Computed values

| Crystal | Space group | Case | Theory | Result | expt. |
|---|---|---|---|---|---|
| trigonal Ga₂In₂PSb₃ | P3m1, trigonal | constrained to the In₂Ga₂AsSb₃ lattice | r2SCAN | lowest Γ-point phonon frequency excluding acoustic modes (imaginary reported as negative) 30.88 cm⁻¹ | - |
| LaVO4 | I41/a | started as I41/a | PBEsol | formation energy from the elements -3.10 eV/atom | - |
| orthorhombic GaAg₂SrGe | Imm2, orthorhombic | - | HISS | cell volume per atom 22.0 Å³ per atom | - |
| monoclinic GaTl₃P₄ | Pm, monoclinic | - | r2SCAN | formation energy from the elements 0.02 eV/atom | - |
| tetragonal Ru₃Sc₂Hf | P4/mmm, tetragonal | - | r2SCAN | phonon-limited electrical resistivity ρc at 300 K 5.439 micro-ohm cm; electronic MFP λe (T = 300 K) 18.19 nm | - |
| Ga3AlP2N2 | Pm | - | MACE-MPA-0 (machine-learned potential) | G_Hill 39.94 GPa; aggregate Young's modulus Y (VRH) 103.0 GPa; frequency of the highest optical mode at Γ in the computed cell 499.4 cm⁻¹; E_mix (ref. Ga₃AlP₄ and Ga₃AlN₄, both Pm) 181.0 meV atom⁻¹; isotropic Poisson ratio (VRH) 0.289; empirically estimated Vickers hardness 6.032 GPa | - |
| monoclinic indium tantalate | C2/m, monoclinic | uniaxial strain ∥ [010]: -0.75% | PBEsol | calculated VBM–CBM gap 3.45 eV | - |
| monoclinic SnPb₃Se₄ | C2/m, monoclinic | - | LDA | formation energy from the elements -0.48 eV/atom | - |
| orthorhombic In₅P₂As₃ | Imm2, orthorhombic | - | PBEsol | lowest Γ-point phonon frequency excluding acoustic modes (imaginary reported as negative) 45.24 cm⁻¹; directionally averaged lattice thermal conductivity κL at 300 K 29.37 W/(m K); direction-averaged lattice contribution to the thermal conductivity at 300 K with every element isotopically pure 29.44 W/(m K) | - |
| hexagonal Zn₂Na₂PAs | P6̄m2, hexagonal | - | PET-OMat-S (machine-learned potential) | lowest Γ-point phonon frequency excluding acoustic modes (imaginary reported as negative) 40.40 cm⁻¹ | - |
| rhombohedral Al₄P₃N | R3m, rhombohedral | - | PET-MAD-S 1.6 (machine-learned potential) | c44 50.06 GPa; isotropic Poisson ratio (VRH) 0.275; empirically estimated Vickers hardness 7.690 GPa; isotropic aggregate VP 8.106 km s⁻¹; isotropic aggregate VS 4.513 km s⁻¹; θD^el 572.6 K | - |
| PbSnSeS | Pmm2 | - | HISS | cell volume per atom 27.2 Å³ per atom | - |
| orthorhombic Zn₄NiPtLa₂ | Amm2, orthorhombic | constrained to the La₂PtAuZn₄ lattice | r2SCAN | near-Fermi-level density of states (DOS, window half-width ≈ 0.2 eV) 0.515 states/eV per atom | - |
| CuAl2-type NiTa₂ | - | - | optB86b-vdW | near-Fermi-level density of states (DOS, window half-width ≈ 0.4 eV) 0.932 states/eV per atom | - |
| rhombohedral SnZrHfSe₆ | R3, rhombohedral | - | HSE06 | calculated VBM–CBM gap 0.65 eV | - |
| tetragonal AgLaOSe | P4/nmm, tetragonal | ε = +2% along [001], all other strain components zero | DD-RSH-CAM+SOC | calculated lowest direct band-gap energy E_dir 2.420 eV | - |
| TiTaMo2 | F-43m | - | HSE06 | calculated VBM–CBM gap 0.00 eV | - |
| cubic CdMg₃S₄ | P4̄3m, cubic | uniaxial strain ∥ [001]: -1.5% | r2SCAN | cell volume per atom 23.2 Å³ per atom | - |
| monoclinic SnHf₃Se₈ | P2, monoclinic | - | MACE-MPA-0 (machine-learned potential) | G_Hill 19.53 GPa; aggregate Young's modulus Y (VRH) 51.10 GPa; isotropic Poisson ratio (VRH) 0.308; isotropic aggregate VP 3.185 km s⁻¹; isotropic aggregate VS 1.678 km s⁻¹; θD^el 189.4 K | - |
| monoclinic SnAu₄Pd | C2/m, monoclinic | biaxial ε∥ = +1.5%, (010) plane | HSE06 | lowest Γ-point phonon frequency excluding acoustic modes (imaginary reported as negative) 43.23 cm⁻¹ | - |
| tetragonal Pt₂BaAs | I4̄2d, tetragonal | uniaxial strain ∥ [110]: -3% | r²SCAN+SOC | cell volume per atom 27.4 Å³ per atom | - |
| rhombohedral TaRb₃SeTe₃ | R3m, rhombohedral | - | r2SCAN | harmonic average of the effective mass of holes over crystal directions 0.889 mₑ | - |
| orthorhombic MoScN₃ | Ama2, orthorhombic | - | SCAN+rVV10 | calculated lowest direct band-gap energy E_dir 1.575 eV | - |
| monoclinic SrBa₅S₂Se₄ | C2/m, monoclinic | - | PET-OMAD-S (machine-learned potential) | isotropic aggregate VS 2.168 km s⁻¹; θD^el 223.2 K | - |
| orthorhombic RuTi₂Si₂ | Immm, orthorhombic | - | r2SCAN | lowest Γ-point phonon frequency excluding acoustic modes (imaginary reported as negative) 151.1 cm⁻¹ | - |
| MgYCu4 | F-43m | - | rSCAN | cell volume per atom 15.4 Å³ per atom | - |
| SnSi4Ge5 | R3m | - | PBEsol | cell volume per atom 22.6 Å³ per atom | - |
| trigonal Zn₂Rh₃Sb | P3̄m1, trigonal | - | HSE06 | cell volume per atom 14.4 Å³ per atom | - |
| rhombohedral barium hexafluorotitanate | R3̄m, rhombohedral | ε = +2.4% along [112̄0], all other strain components zero | r2SCAN | mean clamped-ion dielectric constant 2.495; n_avg (long-wavelength limit, mean over directions) 1.579 | - |
| cubic Ca₃SrO₄ | Pm3̄m, cubic | biaxial ε∥ = +2%, (001) plane | r²SCAN+D3(BJ)-ATM | static dielectric constant κ 21.8 | - |
| Mg2VO4 | C2/m | - | PBEsol | cell volume per atom 11.3 Å³ per atom | - |
| cadmium telluride | - | uniaxial strain ∥ [110]: -1.6% | MACE-MPA-0 (machine-learned potential) | cell volume per atom 36.6 Å³ per atom | unstrained CdTe (F-43m): volume = 34.01 Å³/atom (diffraction) |